First-principles data

- Ge1 Mg2 N4 Si1 (space group Pc), +1.2% strain applied along the [100] axis: PBEsol a-axis length 5.147 angstrom, lattice parameter b 5.380 angstrom, c-axis length 8.293 angstrom, crystallographic density Dx 3.780 g/cm3, average nearest-neighbor distance ⟨dNN⟩ 1.847 angstrom, minimum distance from N to its nearest neighbors 1.748 angstrom
- Au1 O2 Sb1 (space group P4mm): PBE+D3(BJ) (remark: doubtful: the gap is so narrow that the bands may be crossed or inverted) calculated band gap 0.08 eV
- C1 Mo1 N1 Nb1 (space group Pm): PBEsol ΔHf -0.62 eV/atom
- Ca2 F6 Sr1 (space group I4/mmm), (001) in-plane biaxial strain of -1%: PBE frequency of the lowest Γ-point optical mode (negative values denote imaginary frequencies) 97.92 cm⁻¹, average high-frequency dielectric constant 2.263, isotropically averaged refractive index n(λ → ∞) 1.504, refractive index difference ne − no 0.008
- wurtzite MgTe, +2% strain applied along the [1-100] axis: PBEsol a-axis length 4.621 angstrom, c-axis length 7.373 angstrom, crystallographic density Dx 3.755 g/cm3, average nearest-neighbor distance ⟨dNN⟩ 2.792 angstrom, minimum distance from Mg to its nearest neighbors 2.792 angstrom, distance from Mg to its farthest first-shell neighbor 2.802 angstrom [experimental value: unstrained MgTe (wurtzite, P63mc): a = 4.54, c = 7.39 Å (298 K), density 3.86 g/cm³ (calculated (X-ray) density)]
- Hf1 N2 Ta1 (space group P-6m2): SevenNet-0 (machine-learned potential) frequency of the lowest Γ-point optical mode (negative values denote imaginary frequencies) 97.56 cm⁻¹
- Al1 N3 Sc2 (space group Immm): LDA VRH shear modulus G 167.4 GPa, isotropic Young's modulus in the Voigt–Reuss–Hill (VRH) scheme 405.3 GPa
- GaBN2 (space group P3m1): MACE-MPA-0 (machine-learned potential) second-order elastic constant C44 79.90 GPa, VRH Poisson's ratio 0.322, Vickers hardness (empirical model) 11.97 GPa, isotropic aggregate VP 7.639 km/s, aggregate shear-wave velocity VS 3.913 km/s, Debye temperature from elastic wave velocities 634.5 K
- Hf1 N1 (space group P63/mmc): PBEsol frequency of the lowest Γ-point optical mode (negative values denote imaginary frequencies) 133.0 cm⁻¹
- Cu3Au-type Ni3Mn: PBEsol (remark: without LO-TO splitting) maximum zone-center phonon frequency (no LO-TO splitting) 300 cm⁻¹
- B2 O6 Pb1 Si1 (space group R-3): PBE electron effective mass 1.45 m_e
- Al1 Ga2 In1 O6 (space group R3), (0001) in-plane biaxial strain of -1%: PET-OMat-S (machine-learned potential) strain energy per atom 2.806 meV per atom, direction-averaged in-plane stress σip (positive for tension) -4.361 GPa
- Al1 Ga2 O6 Sc1 (space group R3), (0001) in-plane biaxial strain of -1.5%: MACE-MPA-0 (machine-learned potential) strain energy per atom 6.217 meV per atom, direction-averaged in-plane stress σip (positive for tension) -6.683 GPa
- AuCuO4 (space group Amm2): PBE density of electronic states g(E) within roughly 0.2 eV on either side of the Fermi level 0.666 states/eV per atom
- TaGa3 (space group I4/mmm), -1% biaxial strain in the (001) plane: PBE density of electronic states g(E) within roughly 0.2 eV on either side of the Fermi level 0.189 states/eV per atom, strain energy per atom 2.862 meV per atom, direction-averaged in-plane stress σip (positive for tension) -3.067 GPa
- Ni1 Pd4 Pt3 Si8 (space group Pm), -1.5% strain applied along the [100] axis: LDA average volume per atom 14.1 Å^3/atom
- zincospiroffite (Zn2Te3O8), (001) in-plane biaxial strain of +3%: PBEsol calculated direct band gap 3.408 eV
- As1 B3 In3 P5 (space group P3m1), -1% strain applied along the [0001] axis: PBE a-axis length 3.705 angstrom, c-axis length 18.95 angstrom, crystallographic density Dx 4.473 g/cm3, average nearest-neighbor distance ⟨dNN⟩ 2.187 angstrom, minimum distance from P to its nearest neighbors 1.952 angstrom, distance from P to its farthest first-shell neighbor 2.476 angstrom
- hexagonal GeO2: PBE crystallographic density Dx 4.031 g/cm3, average nearest-neighbor distance ⟨dNN⟩ 1.766 angstrom, a-axis length 5.089 angstrom, c-axis length 5.766 angstrom, minimum Ge–neighbor distance d_min 1.766 angstrom [experimental value: density 4.228 g/cm³ (hexagonal, α-quartz type), a = 4.987, c = 5.652 Å (alpha-quartz type, 300 K, diffraction)]
- Co3 Pd1 (space group Imm2), (100)-layered antiferromagnetic order: PBE net spin moment 0.00 μ_B/atom
- Hf1 S1 Se1, 2D sheet: r2SCAN+rVV10 (remark: doubtful: it includes the strain energy of another functional's geometry) ΔHf -1.65 eV/atom
- Hg1 Mg1 Se2 (space group R3m): LDA calculated direct band gap 0.373 eV
- Ba1 O2 S1 Sn1 (space group P4/mmm): PBEsol average volume per atom 17.8 Å^3/atom
- FeSi-type RuSi (space group P213), -1.5% biaxial strain in the (001) plane: PBE strain energy per atom 5.624 meV per atom, direction-averaged in-plane stress σip (positive for tension) -4.377 GPa